crystal	space group	functional	remark	result	expt.
Y2(CN2)3 (yttrium cyanamide)	No. 12	r²SCAN	-	rate of change of the top mode's frequency with pressure 6.9 cm-1/GPa; Grüneisen parameter of the highest-frequency mode 0.32; lowest Grüneisen parameter among modes from 50 cm-1 upward -0.55; bulk modulus (K) 96 GPa	-
antiperovskite Ce3AlC	-	r²SCAN	-	rate of change of the top mode's frequency with pressure 13.2 cm-1/GPa; Grüneisen parameter of the highest-frequency mode 2.67; lowest Grüneisen parameter among modes from 50 cm-1 upward -0.7; bulk modulus (K) 58 GPa	-
LaY3O6	No. 206	r²SCAN	-	rate of change of the top mode's frequency with pressure 5.3 cm-1/GPa; Grüneisen parameter of the highest-frequency mode 1.33; lowest Grüneisen parameter among modes from 50 cm-1 upward -2.3; bulk modulus (K) 143 GPa	-
beta-V2N	P-31m	r²SCAN	-	rate of change of the top mode's frequency with pressure 3.8 cm-1/GPa; Grüneisen parameter of the highest-frequency mode 1.61; lowest Grüneisen parameter among modes from 50 cm-1 upward 0.75; bulk modulus (K) 287 GPa	-
CuZrF6 (copper(II) hexafluorozirconate)	No. 2	r²SCAN	-	rate of change of the top mode's frequency with pressure -13.0 cm-1/GPa; Grüneisen parameter of the highest-frequency mode -0.19; lowest Grüneisen parameter among modes from 50 cm-1 upward -1.1; bulk modulus (K) 9.5 GPa	-
Fe3Co	No. 65	r²SCAN	-	rate of change of the top mode's frequency with pressure 2.7 cm-1/GPa; Grüneisen parameter of the highest-frequency mode 1.66; lowest Grüneisen parameter among modes from 50 cm-1 upward 1.46; bulk modulus (K) 196 GPa	-
Pb2ZrTiO6 (lead zirconate titanate 50/50)	No. 99	r²SCAN	-	rate of change of the top mode's frequency with pressure 6.1 cm-1/GPa; Grüneisen parameter of the highest-frequency mode 0.76; bulk modulus (K) 96 GPa	PbZr0.5Ti0.5O3 (alloy): bulk modulus 76 GPa (ceramic, sample possibly porous)
La2TeI2	R-3m	r²SCAN+rVV10	-	rate of change of the top mode's frequency with pressure 4.4 cm-1/GPa; Grüneisen parameter of the highest-frequency mode 0.60; lowest Grüneisen parameter among modes from 50 cm-1 upward 0.6; bulk modulus (K) 22 GPa	-
BaZnAsF	No. 129	r²SCAN	-	rate of change of the top mode's frequency with pressure 5.7 cm-1/GPa; Grüneisen parameter of the highest-frequency mode 1.14; lowest Grüneisen parameter among modes from 50 cm-1 upward 0.6; bulk modulus (K) 55 GPa	bulk modulus 56 GPa (powder, synchrotron XRD in a diamond anvil cell to 17.5 GPa)
SrGa4O7	No. 15	r²SCAN	-	rate of change of the top mode's frequency with pressure 6.2 cm-1/GPa; Grüneisen parameter of the highest-frequency mode 0.76; lowest Grüneisen parameter among modes from 50 cm-1 upward -3.6; bulk modulus (K) 101 GPa	-
TaMnIrAl	No. 216	r²SCAN	-	rate of change of the top mode's frequency with pressure 2.3 cm-1/GPa; Grüneisen parameter of the highest-frequency mode 1.81; lowest Grüneisen parameter among modes from 50 cm-1 upward 1.73; bulk modulus (K) 253 GPa	-
Dy3Ni6Ga2	No. 229	r²SCAN	-	rate of change of the top mode's frequency with pressure 3.9 cm-1/GPa; Grüneisen parameter of the highest-frequency mode 1.65; lowest Grüneisen parameter among modes from 50 cm-1 upward 0.7; bulk modulus (K) 112 GPa	-
Cu2WO5	C2/m	r²SCAN	-	rate of change of the top mode's frequency with pressure 4.2 cm-1/GPa; Grüneisen parameter of the highest-frequency mode 0.22; lowest Grüneisen parameter among modes from 50 cm-1 upward -1.1; bulk modulus (K) 51 GPa	-
Ba2N (dibarium nitride)	No. 166	r²SCAN+rVV10	-	rate of change of the top mode's frequency with pressure 11.8 cm-1/GPa; Grüneisen parameter of the highest-frequency mode 0.72; lowest Grüneisen parameter among modes from 50 cm-1 upward 0.7; bulk modulus (K) 21 GPa	bulk modulus 21 GPa (synchrotron powder XRD in a diamond-anvil cell at room temperature)
Ni5Ir	P-62m	r²SCAN	-	rate of change of the top mode's frequency with pressure 3.0 cm-1/GPa; Grüneisen parameter of the highest-frequency mode 2.65; lowest Grüneisen parameter among modes from 50 cm-1 upward 1.8; bulk modulus (K) 240 GPa	-
LaIrGe	I41md	r²SCAN	-	rate of change of the top mode's frequency with pressure 4.2 cm-1/GPa; Grüneisen parameter of the highest-frequency mode 1.91; lowest Grüneisen parameter among modes from 50 cm-1 upward 0.5; bulk modulus (K) 112 GPa	-
LiMnFeF6	P321	r²SCAN+U	-	rate of change of the top mode's frequency with pressure 5.3 cm-1/GPa; Grüneisen parameter of the highest-frequency mode 0.68; lowest Grüneisen parameter among modes from 50 cm-1 upward -0.5; bulk modulus (K) 70 GPa	-
CaCuSb	No. 194	r²SCAN	-	rate of change of the top mode's frequency with pressure 5.5 cm-1/GPa; Grüneisen parameter of the highest-frequency mode 1.30; lowest Grüneisen parameter among modes from 50 cm-1 upward -3.7; bulk modulus (K) 53 GPa	-
ZnNiO2	No. 166	r²SCAN+U	-	rate of change of the top mode's frequency with pressure 3.4 cm-1/GPa; Grüneisen parameter of the highest-frequency mode 1.28; lowest Grüneisen parameter among modes from 50 cm-1 upward 1.28; bulk modulus (K) 202 GPa	-
wurtz-stannite Cu2CdSiSe4	-	r²SCAN	-	rate of change of the top mode's frequency with pressure 6.7 cm-1/GPa; Grüneisen parameter of the highest-frequency mode 1.07; lowest Grüneisen parameter among modes from 50 cm-1 upward -0.4; bulk modulus (K) 66 GPa	-
V6Si5	No. 72	r²SCAN	-	rate of change of the top mode's frequency with pressure 4.0 cm-1/GPa; Grüneisen parameter of the highest-frequency mode 1.41; lowest Grüneisen parameter among modes from 50 cm-1 upward -0.1; bulk modulus (K) 179 GPa	-
Ba3In2O6	No. 139	r²SCAN	-	rate of change of the top mode's frequency with pressure 6.3 cm-1/GPa; Grüneisen parameter of the highest-frequency mode 1.12; lowest Grüneisen parameter among modes from 50 cm-1 upward 0.45; bulk modulus (K) 100 GPa	-
Nb10Ga6C	P-31m	r²SCAN	-	rate of change of the top mode's frequency with pressure 3.2 cm-1/GPa; Grüneisen parameter of the highest-frequency mode 1.09; lowest Grüneisen parameter among modes from 50 cm-1 upward 0.97; bulk modulus (K) 180 GPa	-
SrCu4As2	No. 166	r²SCAN	-	rate of change of the top mode's frequency with pressure 2.4 cm-1/GPa; Grüneisen parameter of the highest-frequency mode 1.01; lowest Grüneisen parameter among modes from 50 cm-1 upward 1.01; bulk modulus (K) 86 GPa	-
SrMgPt	Pnma	r²SCAN	-	rate of change of the top mode's frequency with pressure 6.0 cm-1/GPa; Grüneisen parameter of the highest-frequency mode 1.39; lowest Grüneisen parameter among modes from 50 cm-1 upward 1.0; bulk modulus (K) 56 GPa	-
ThMn2Ge2	No. 139	r²SCAN	-	rate of change of the top mode's frequency with pressure 4.0 cm-1/GPa; Grüneisen parameter of the highest-frequency mode 1.59; lowest Grüneisen parameter among modes from 50 cm-1 upward 1.2; bulk modulus (K) 97 GPa	-
WMo	No. 65	r²SCAN	In frozen waves, with the same functional and other k-points, the mode nearest to the one at 152 cm⁻¹ lies at 140, so that frequency is doubtful	rate of change of the top mode's frequency with pressure 1.9 cm-1/GPa; Grüneisen parameter of the highest-frequency mode 2.28; lowest Grüneisen parameter among modes from 50 cm-1 upward 0.95; bulk modulus (K) 297 GPa	-
Ba2SrTeO6	No. 148	r²SCAN	-	rate of change of the top mode's frequency with pressure 7.7 cm-1/GPa; Grüneisen parameter of the highest-frequency mode 1.16; lowest Grüneisen parameter among modes from 50 cm-1 upward 0.33; bulk modulus (K) 109 GPa	-
tetragonal tantalum metal	No. 113	r²SCAN	In frozen waves, with the same functional and other k-points, the mode nearest to the one at 4i cm⁻¹ lies at 11, so that frequency is doubtful	rate of change of the top mode's frequency with pressure 1.7 cm-1/GPa; Grüneisen parameter of the highest-frequency mode 1.48; bulk modulus (K) 204 GPa	Ta (bcc, Im-3m): bulk modulus 200 GPa
Ba3P6O6N8	No. 147	r²SCAN	-	rate of change of the top mode's frequency with pressure 2.4 cm-1/GPa; Grüneisen parameter of the highest-frequency mode 0.18; lowest Grüneisen parameter among modes from 50 cm-1 upward 0.07; bulk modulus (K) 92 GPa	-
Mg8ZnN6	No. 193	r²SCAN	-	rate of change of the top mode's frequency with pressure 8.0 cm-1/GPa; Grüneisen parameter of the highest-frequency mode 1.43; lowest Grüneisen parameter among modes from 50 cm-1 upward -2.8; bulk modulus (K) 120 GPa	-
Pd5Al3	Pbam	r²SCAN	-	rate of change of the top mode's frequency with pressure 3.2 cm-1/GPa; Grüneisen parameter of the highest-frequency mode 1.67; lowest Grüneisen parameter among modes from 50 cm-1 upward 1.6; bulk modulus (K) 174 GPa	-